Simulation summary

At the r2SCAN+rVV10 level, orthorhombic NiGeS$_{3}$ (No. 38) shows a formation energy of -0.32 eV/atom.

At the r2SCAN+U level, orthorhombic CaNi(AsO$_{4}$)(OH) (No. 19) shows a volume of 10.9 Å³/atom. Experiment gives it a volume of 10.97 Å³/atom (diffraction).

According to HSE, tetragonal RaCe$_{2}$Mn$_{2}$O$_{7}$ (No. 139) has a calculated gap of one spin of 4.36 eV.

According to r²SCAN, LaGaO3 (Imma) has a field gradient Vzz (La) of -9.63 ×10²¹ V/m², a field gradient's asymmetry (La) of 0.69, a quadrupole coupling size (La) of 47.9 MHz, a highest NQR line (La) of 9.75 MHz, a field gradient Vzz (Ga) of -0.56 ×10²¹ V/m² and a field gradient's asymmetry (Ga) of 0.12.

At the HSE level, monoclinic CuNiSe$_{4}$ (No. 14) shows a calculated band gap of 0.00 eV.

According to HSE, monoclinic Na$_{2}$HfSi$_{4}$O$_{11}$ (No. 15) has a calculated band gap of 6.45 eV.

According to r²SCAN, tetragonal La$_{2}$SeSF$_{2}$ (No. 99) has a mean Bader charge (La) of 2.07 e, a mean Bader charge (Se) of -1.19 e, a mean Bader charge (S) of -1.28 e and a mean Bader charge (F) of -0.84 e.

At the r²SCAN level, rhombohedral EuIr$_{3}$Ge$_{7}$ (No. 167) shows a net magnetic moment of 0.00 μB/atom.